[WC] K2BaGeO4 (space group I-4): energy of formation = -2.0 eV/atom
[LDA] ZrTiO4 (space group P21/c) (remark: doubtful: it includes the strain energy of another functional's geometry): energy of formation = -3.6 eV/atom; vs experimental value: ZrTiO4 (Pbcn): formation enthalpy -2024.1 kJ/mol (298 K)
[MACE-MPA-0 (machine-learned potential)] rhombohedral CuAlCr₂S₆ (space group R3): energy of formation = -0.6 eV/atom
[PBEsol] tetragonal ordered PbZr₀.₅Hf₀.₅O₃ (space group P4mm): energy of formation = -2.6 eV/atom
[PBEsol] trigonal ScAlP₂ (space group P3m1): energy of formation = -0.7 eV/atom
[PET-OMat-S (machine-learned potential)] tetragonal ordered Ga₀.₂₅Sc₀.₇₅N (space group I4/mmm): energy of formation = -1.4 eV/atom
[PBE] orthorhombic Pd₃Ag₃Sn₂ (space group Pmm2): energy of formation = -0.2 eV/atom
[LDA] tetragonal Mn₃Fe₃Co₂ (space group P-4m2) (remark: doubtful: it includes the strain energy of another functional's geometry): energy of formation = 0.1 eV/atom
[PBE] PbSi4C3Ge2 (space group P3m1): energy of formation = 0.1 eV/atom
[RPBE] SbVSe₄, freestanding sheet (remark: doubtful: it includes the strain energy of another functional's geometry): energy of formation = -0.4 eV/atom
[vdW-DF] Sr2ZrHfO6 (space group Amm2) (remark: doubtful: it includes the strain energy of another functional's geometry): energy of formation = -3.7 eV/atom
[PBE] orthorhombic PdCuSn₈ (space group C222) (remark: doubtful: it includes the strain energy of another functional's geometry): energy of formation = -0.1 eV/atom
[LAK] TaSnS4 (space group P-6m2) (remark: doubtful: it includes the strain energy of another functional's geometry): energy of formation = -0.6 eV/atom
[MACE-MPA-0 (machine-learned potential)] brannerite-type ThTi₂O₆: energy of formation = -3.5 eV/atom; vs experimental value: formation enthalpy -3097 kJ/mol (298 K, oxide melt drop solution calorimetry)
[PET-OMAD-S (machine-learned potential)] tetragonal AgGaS₂ (space group P-4m2): energy of formation = -0.5 eV/atom; vs experimental value: AgGaS2 (I-42d): formation enthalpy -302.8 kJ/mol, or -0.7846 eV/atom (298 K, EMF)
[optB88-vdW] orthorhombic Pt₂AgZn (space group Pmmm): energy of formation = -0.3 eV/atom
[LDA] cubic TiPtSi (space group F-43m): energy of formation = -1.0 eV/atom
[PBE] rhombohedral TaBGe₂ (space group R3m) (remark: doubtful: it includes the strain energy of another functional's geometry): energy of formation = 0.2 eV/atom
[PBE] hexagonal Fe₂Mo (space group P6₃/mmc) (remark: doubtful): energy of formation = 0.0 eV/atom
[SCAN] monoclinic CoPt₄Pd₃Si₈ (space group Pm) (remark: doubtful: it includes the strain energy of another functional's geometry): energy of formation = -0.7 eV/atom
[LAK] CoNi3Si8 (space group Cmmm) (remark: doubtful: it includes the strain energy of another functional's geometry): energy of formation = -0.2 eV/atom
[LDA] FeS (space group P4/nmm) (remark: doubtful: it includes the strain energy of another functional's geometry): energy of formation = -0.8 eV/atom; vs experimental value: FeS (iron-rich pyrrhotite): formation enthalpy -23.9 kcal/mol (298 K)
[PBEsol] hexagonal Sc₂Al (space group P6₃/mmc): energy of formation = -0.4 eV/atom
[PBE] hexagonal NbCo₆Ge₃Si₃ (space group P6mm) (remark: doubtful: it includes the strain energy of another functional's geometry): energy of formation = -0.3 eV/atom
[PBE] rhombohedral InGaNAs (space group R3m): energy of formation = 0.2 eV/atom
[optB88-vdW] Mo3NbS5Se3 (space group P3m1): energy of formation = -0.9 eV/atom
[MACE-MPA-0 (machine-learned potential)] rhombohedral Ag₂SeP (space group R-3m): energy of formation = 0.2 eV/atom
[optB88-vdW] tetragonal SrVP₂ (space group I4/mmm) (remark: doubtful: it includes the strain energy of another functional's geometry): energy of formation = -0.8 eV/atom
[PBEsol] InSn2 (space group P2): energy of formation = 0.0 eV/atom
[SevenNet-0 (machine-learned potential)] orthorhombic Al₂YN₃ (space group Immm): energy of formation = -1.2 eV/atom
[SevenNet-0 (machine-learned potential)] W4S5Te3 (space group Pm) (remark: doubtful: it includes the strain energy of another functional's geometry): energy of formation = -0.5 eV/atom
[r²SCAN+rVV10+SOC] trigonal Sn₃Pb₃Si₂ (space group P3m1): energy of formation = 0.3 eV/atom